Simulation summary

Ta2O5 in Pmmn by HSE06 hybrid DFT => calculated widest gap near the Fermi level 3.862 eV, calculated gap between filled and empty levels 3.862 eV; vs experiment: Ta2O5 (Amm2): band gap 4.0 eV (powder, diffuse reflectance)
orthorhombic ordered Cd₀.₅Zn₀.₅Se₀.₅Te₀.₅ in Pmn2₁, No. 31 by r2SCAN meta-GGA => lattice constant a 4.289 Å, lattice constant b 8.769 Å, lattice constant c 6.041 Å
Ba5Ta4O15 in P-3m1, Br substituting for O (site 3 of 3), 1 in 15 by LAK => calculated widest gap near the Fermi level 3.376 eV, calculated gap between filled and empty levels 0.000 eV; vs experiment: undoped Ba5Ta4O15 (hexagonal layered perovskite, P-3m1): optical gap 3.97 eV (powder, 298 K, UV-vis diffuse reflectance)
orthorhombic ZrSc₇Si in Fmm2, No. 42 by HSE06 hybrid DFT => calculated band gap 0.00 eV
tetragonal ordered ScAs₀.₂₅P₀.₂₅Sb₀.₅ in P4/mmm, No. 123 by HISS => density of states within about 0.4 eV of the Fermi level 0.081 states/eV per atom, energy of mixing from Sc2AsSb and Sc2PSb in the P4/mmm structure 2.053 meV/atom
trigonal K₂AgVCl₆ in P3̄m1, No. 164, neutral Ag on the K site (Ag(K)), calculated in a cell of 30 atoms by GGA-PBEsol => density of states within about 0.4 eV of the Fermi level 0.409 states/eV per atom, spin polarisation near the Fermi level 99.64 %, net spin moment of the cell 6 μB, largest spin moment on one atom 1.795 μB
TiHf2NbTe8 in P1, P substituting for Te (site 8 of 8), 1 in 16 by SCAN+rVV10 => substitution energy 0.16 eV
monoclinic Sc₃NO₃ in P2₁/m, No. 11, (010) surface, slab thickness = 7.8 Å by DFT-LDA => ionization energy 4.84 eV